DFT results

[DFT (PBEsol)] InGa3PSb3 (space group Pm): ρ = 5.385 g/cm3, average nearest-neighbor distance = 2.537 Å, unit-cell parameter a = 7.416 Å, length of lattice vector b = 4.265 Å, c-axis length = 7.447 Å, lattice angle β of the conventional cell = 109.5 deg
[DFT (PBE)] Si5Ge3 (space group P-43m): ρ = 3.451 g/cm3, average nearest-neighbor distance = 2.396 Å, unit-cell parameter a = 5.566 Å, mean nearest-neighbour (NN) distance of silicon for a coordination number of 4 = 2.404 Å, mean nearest-neighbour (NN) distance of germanium for a coordination number of 4 = 2.420 Å
[DFT (PBE)] monoclinic SnPbSi4Ge6 (space group C2): ρ = 4.864 g/cm3, average nearest-neighbor distance = 2.488 Å, unit-cell parameter a = 5.814 Å, length of lattice vector b = 17.65 Å, c-axis length = 5.815 Å, lattice angle β of the conventional cell = 90.30 deg
[DFT (PBEsol)] monoclinic ordered Ta0.5Nb0.5P (space group Pc): ρ = 8.993 g/cm3, average nearest-neighbor distance = 2.513 Å, unit-cell parameter a = 4.688 Å, length of lattice vector b = 4.688 Å, c-axis length = 6.110 Å, lattice angle β of the conventional cell = 112.6 deg
[DFT (PBEsol)] rhombohedral BeZn5 (space group R32): ρ = 7.117 g/cm3, average nearest-neighbor distance = 2.585 Å, unit-cell parameter a = 4.494 Å, c-axis length = 13.44 Å, mean nearest-neighbour (NN) distance of beryllium for a coordination number of 12 = 2.642 Å, mean nearest-neighbour (NN) distance of zinc for a coordination number of 12 = 2.646 Å
[DFT (PBEsol)] tetragonal ordered Al0.5Ga0.5N (space group P4/mmm): ρ = 5.828 g/cm3, average nearest-neighbor distance = 2.071 Å, mean nearest-neighbour (NN) distance of aluminum for a coordination number of 6 = 2.071 Å, mean nearest-neighbour (NN) distance of gallium for a coordination number of 6 = 2.071 Å
[DFT (PBEsol)] orthorhombic ordered InAs0.25Sb0.75 (space group Amm2): ρ = 5.661 g/cm3, average nearest-neighbor distance = 2.734 Å, unit-cell parameter a = 4.537 Å, length of lattice vector b = 9.079 Å, c-axis length = 12.81 Å, mean nearest-neighbour (NN) distance of indium for a coordination number of 4 = 2.779 Å
[DFT (PBEsol)] orthorhombic Rb2KB2Ta3O12 (space group Amm2): ρ = 6.026 g/cm3, average nearest-neighbor distance = 1.850 Å, unit-cell parameter a = 3.925 Å, length of lattice vector b = 15.36 Å, c-axis length = 8.835 Å, mean nearest-neighbour (NN) distance of potassium for a coordination number of 17 = 3.089 Å
[DFT (PBEsol)] monoclinic InGaScAlO6 (space group Cm): ρ = 4.956 g/cm3, average nearest-neighbor distance = 1.867 Å, unit-cell parameter a = 12.85 Å, length of lattice vector b = 3.169 Å, c-axis length = 5.928 Å, lattice angle β of the conventional cell = 101.9 deg
[r2SCAN meta-GGA] monoclinic Tl3AsSe2S (space group Cm): ρ = 7.089 g/cm3, average nearest-neighbor distance = 2.647 Å, unit-cell parameter a = 7.540 Å, length of lattice vector b = 9.904 Å, c-axis length = 6.245 Å, lattice angle β of the conventional cell = 118.1 deg
[DFT (PBE)] tetragonal ordered Al0.5In0.5Sb (space group P-4m2): ρ = 4.825 g/cm3, average nearest-neighbor distance = 2.751 Å, mean nearest-neighbour (NN) distance of aluminum for a coordination number of 4 = 2.719 Å, mean nearest-neighbour (NN) distance of indium for a coordination number of 4 = 2.848 Å
[DFT (PBE)] tetragonal SrTiO3 (space group I4/mcm): ρ = 4.984 g/cm3, average nearest-neighbor distance = 2.114 Å, unit-cell parameter a = 5.564 Å, c-axis length = 7.900 Å, mean nearest-neighbour (NN) distance of titanium for a coordination number of 6 = 1.974 Å; vs experiment: a = 5.507, c = 7.796 Å (50 K); SrTiO3 (perovskite, Pm-3m): density 5.12 g/cm³ (from unit-cell volume)
[DFT-LDA] orthorhombic GeSc2TeS3 (space group Imm2): ρ = 4.327 g/cm3, average nearest-neighbor distance = 2.459 Å, unit-cell parameter a = 5.317 Å, length of lattice vector b = 5.375 Å, c-axis length = 10.38 Å, mean nearest-neighbour (NN) distance of tellurium for a coordination number of 4 = 2.717 Å
[rev-vdW-DF2] trigonal Sc2Ge2Se3S2 (space group P-3m1): ρ = 4.456 g/cm3, average nearest-neighbor distance = 2.681 Å, unit-cell parameter a = 3.841 Å, c-axis length = 15.64 Å, mean nearest-neighbour (NN) distance of selenium for a coordination number of 3 = 2.665 Å, mean nearest-neighbour (NN) distance of sulfur for a coordination number of 3 = 2.730 Å
[DFT (PBEsol)] Ga5N2SbAs2 (space group P1): ρ = 5.933 g/cm3, average nearest-neighbor distance = 2.138 Å, unit-cell parameter a = 5.262 Å, length of lattice vector b = 6.362 Å, c-axis length = 6.498 Å, mean nearest-neighbour (NN) distance of arsenic for a coordination number of 4 = 2.456 Å
[DFT (PBE)] Ga4AsP3 (space group P-43m): ρ = 4.309 g/cm3, average nearest-neighbor distance = 2.402 Å, unit-cell parameter a = 5.563 Å, mean nearest-neighbour (NN) distance of phosphorus for a coordination number of 4 = 2.395 Å, mean nearest-neighbour (NN) distance of arsenic for a coordination number of 4 = 2.452 Å
[DFT (PBE)] rhombohedral Sc3AlGa4S12 (space group R3): ρ = 3.463 g/cm3, average nearest-neighbor distance = 2.404 Å, unit-cell parameter a = 6.323 Å, c-axis length = 34.29 Å, mean nearest-neighbour (NN) distance of scandium for a coordination number of 6 = 2.570 Å, mean nearest-neighbour (NN) distance of aluminum for a coordination number of 6 = 2.441 Å
[DFT (PBEsol)] tetragonal HfTi2ZrO8 (space group P422): ρ = 6.615 g/cm3, average nearest-neighbor distance = 1.917 Å, unit-cell parameter a = 5.048 Å, c-axis length = 4.861 Å, mean nearest-neighbour (NN) distance of hafnium for a coordination number of 4 = 2.172 Å, mean nearest-neighbour (NN) distance of titanium for a coordination number of 4 = 1.864 Å
[DFT (PBE)] tetragonal ordered Ge0.5Si0.5O2 (space group I41/amd): ρ = 4.778 g/cm3, average nearest-neighbor distance = 1.683 Å, unit-cell parameter a = 6.046 Å, c-axis length = 6.263 Å, mean nearest-neighbour (NN) distance of germanium for a coordination number of 8 = 2.110 Å
[DFT (PBEsol)] Ge2SnSiO8 (space group P1): ρ = 3.399 g/cm3, average nearest-neighbor distance = 1.717 Å, unit-cell parameter a = 5.168 Å, length of lattice vector b = 5.212 Å, c-axis length = 8.746 Å, mean nearest-neighbour (NN) distance of silicon for a coordination number of 4 = 1.632 Å
[DFT (PBEsol)] cubic SrPbTi2O6 (space group Fm-3m): ρ = 6.762 g/cm3, average nearest-neighbor distance = 2.117 Å, unit-cell parameter a = 7.818 Å, mean nearest-neighbour (NN) distance of strontium for a coordination number of 12 = 2.764 Å, mean nearest-neighbour (NN) distance of lead for a coordination number of 12 = 2.764 Å
[DFT (PBEsol)] orthorhombic Hf4TiCrC2N4 (space group Amm2): ρ = 11.27 g/cm3, average nearest-neighbor distance = 2.137 Å, unit-cell parameter a = 4.462 Å, length of lattice vector b = 4.461 Å, c-axis length = 13.23 Å, mean nearest-neighbour (NN) distance of titanium for a coordination number of 6 = 2.205 Å
[DFT (PBEsol)] rhombohedral ScGa2AlO6 (space group R3): ρ = 5.149 g/cm3, average nearest-neighbor distance = 1.926 Å, unit-cell parameter a = 5.025 Å, c-axis length = 13.60 Å, mean nearest-neighbour (NN) distance of gallium for a coordination number of 6 = 2.022 Å
[r2SCAN meta-GGA] Mg3ZnTeSe3 (space group Imma): ρ = 4.819 g/cm3, average nearest-neighbor distance = 2.706 Å, unit-cell parameter a = 7.798 Å, length of lattice vector b = 11.32 Å, c-axis length = 7.849 Å, mean nearest-neighbour (NN) distance of tellurium for a coordination number of 6 = 2.794 Å
[r2SCAN meta-GGA] Y5In3O12 (space group P1): ρ = 6.112 g/cm3, average nearest-neighbor distance = 2.181 Å, unit-cell parameter a = 5.626 Å, length of lattice vector b = 5.808 Å, c-axis length = 8.158 Å, mean nearest-neighbour (NN) distance of indium for a coordination number of 6 = 2.192 Å
[DFT (PBEsol)] trigonal Mg3ZnCd2Te6 (space group P31m): ρ = 4.778 g/cm3, average nearest-neighbor distance = 2.724 Å, unit-cell parameter a = 7.826 Å, c-axis length = 7.396 Å, mean nearest-neighbour (NN) distance of zinc for a coordination number of 4 = 2.641 Å, mean nearest-neighbour (NN) distance of cadmium for a coordination number of 4 = 2.824 Å
[DFT (PBE)] rhombohedral InAl2GaO6 (space group R3): ρ = 5.554 g/cm3, average nearest-neighbor distance = 1.926 Å, unit-cell parameter a = 5.067 Å, c-axis length = 13.49 Å, mean nearest-neighbour (NN) distance of gallium for a coordination number of 6 = 2.036 Å, mean nearest-neighbour (NN) distance of aluminum for a coordination number of 6 = 1.956 Å
[DFT (PBEsol)] monoclinic In4PAs2Sb (space group Pm): ρ = 5.443 g/cm3, average nearest-neighbor distance = 2.621 Å, unit-cell parameter a = 7.529 Å, length of lattice vector b = 4.343 Å, c-axis length = 7.539 Å, lattice angle β of the conventional cell = 109.5 deg
[DFT (PBE)] cubic ordered PbSe0.25S0.75 (space group Pm-3m): ρ = 7.459 g/cm3, average nearest-neighbor distance = 3.034 Å, unit-cell parameter a = 6.069 Å, mean nearest-neighbour (NN) distance of sulfur for a coordination number of 6 = 3.034 Å, mean nearest-neighbour (NN) distance of selenium for a coordination number of 6 = 3.034 Å
[DFT (PBE)] Sn2Si2Ge3C (space group Fmm2): ρ = 4.987 g/cm3, average nearest-neighbor distance = 2.222 Å, unit-cell parameter a = 7.842 Å, length of lattice vector b = 7.982 Å, c-axis length = 11.14 Å, mean nearest-neighbour (NN) distance of germanium for a coordination number of 4 = 2.548 Å
[DFT (PBE)] tetragonal EuLuHgCd (space group I-4m2): ρ = 9.847 g/cm3, average nearest-neighbor distance = 3.273 Å, mean nearest-neighbour (NN) distance of europium for a coordination number of 8 = 3.273 Å, mean nearest-neighbour (NN) distance of lutetium for a coordination number of 8 = 3.273 Å
[r2SCAN meta-GGA] monoclinic GeSiS2O2 (space group C2): ρ = 2.833 g/cm3, average nearest-neighbor distance = 1.820 Å, unit-cell parameter a = 7.426 Å, length of lattice vector b = 8.325 Å, c-axis length = 4.844 Å, lattice angle β of the conventional cell = 129.6 deg